Within DFT (r2SCAN), Cu4BrCl3 [P-43m] is found to have a calculated band-gap energy of 1.01 eV.
Pd [Fm-3m] was studied in DFT (PBEsol), where its calculated band-gap energy equals 0.00 eV. When it is measured, the band gap is 0 eV (a metal, no gap).
Within hybrid DFT (HSE06), B1 ScSb is found to have a calculated band-gap energy of 0.00 eV.
Within PW91, zinc-blende CdTe [F-43m] is found to have a calculated band-gap energy of 0.70 eV. Experimentally, it has a band gap of 1.44 eV.
B1 MgSe was studied in hybrid DFT (HSE06), where its calculated band-gap energy equals 2.67 eV. Experiment gives MgSe (zinc blende, F-43m) a band gap of 4.05 eV (300 K).
NaTlO2 [R-3m] was studied in PBE0@PBE, where its calculated band-gap energy equals 2.43 eV.
rocksalt AgBr [Fm-3m] was studied in HSE06@PBE, where its calculated band-gap energy equals 1.94 eV. Experiment gives it a band gap of 2.5 eV (powder, UV-vis diffuse reflectance).
Within DFT (PBEsol), CdGeO3 ilmenite [R-3] is found to have a calculated band-gap energy of 1.56 eV.
D019 ZrNi3 [P63/mmc] was studied in DFT (PBEsol), where its calculated band-gap energy equals 0.00 eV.
GaBNP [P3m1] (+3.6% biaxial (0001) strain at constant perpendicular cell length) was studied in HSE06@PBE, where its calculated band-gap energy equals 1.05 eV.
half-Heusler MgNiBi [F-43m] was studied in DFT (PBEsol), where its calculated band-gap energy equals 0.00 eV.
HgPb3F8 [Pm-3m] was studied in HSE06@PBE, where its calculated band-gap energy equals 4.54 eV.
Within DFT (r2SCAN), PdAgSn2 [P-3m1] (on the lattice of PdNiSn2) is found to have a calculated band-gap energy of 0.00 eV.
YScGaN3 [P3m1] (biaxially strained by -2.25% in the (0001) plane) was studied in PBEsol0, where its calculated band-gap energy equals 2.39 eV.
Within DFT (PBEsol), NbRh3 [Pm-3m] is found to have a calculated band-gap energy of 0.00 eV.
Within PBE+D3, zinc-blende BeSe [F-43m] is found to have a calculated band-gap energy of 2.62 eV. As measured, BeSe (F-43m) has a band gap of 4.0 eV.
ZnO [F-43m] was studied in HSE06@PBE, where its calculated band-gap energy equals 2.45 eV. Measurements on ZnO (F-43m) find a band gap of 3.27 eV (zinc blende).
Within PBEsol+SOC, B3 AlSb (uniaxial strain ε = -1.5% along [001]) is found to have a calculated band-gap energy of 0.80 eV. In the lab, unstrained AlSb (zincblende, F-43m) shows a band gap of 1.62 eV.
B2NP [P-4m2] (uniaxial strain ε = -1% along [001]) was studied in HSE06@PBE, where its calculated band-gap energy equals 1.33 eV.
rocksalt MgS [Fm-3m] (biaxially strained by +2% in the (001) plane) was studied in MS2, where its calculated band-gap energy equals 3.20 eV.
Within vdW-DF2, ZrVN2 [R-3m] is found to have a calculated band-gap energy of 0.00 eV.
SnO2 [P-3m1] was studied in HSE06@PBE, where its calculated band-gap energy equals 3.36 eV. Experimentally, SnO2 (phase not stated) has a band gap of 3.5 eV (before swift heavy ion irradiation).
KZnAs [P6_3/mmc] was studied in hybrid DFT (HSE06), where its calculated band-gap energy equals 1.17 eV.
PtS [P4_2/mmc] (16 GPa) was studied in GW (G0W0@PBE) (remark: doubtful: the result may have an error that comes from the set-up or the analysis), where its calculated band-gap energy equals 0.22 eV. In the lab, PtS (P42/mmc) at ambient pressure shows an optical gap of 1.4 eV (at an unstated temperature, by diffuse reflectance).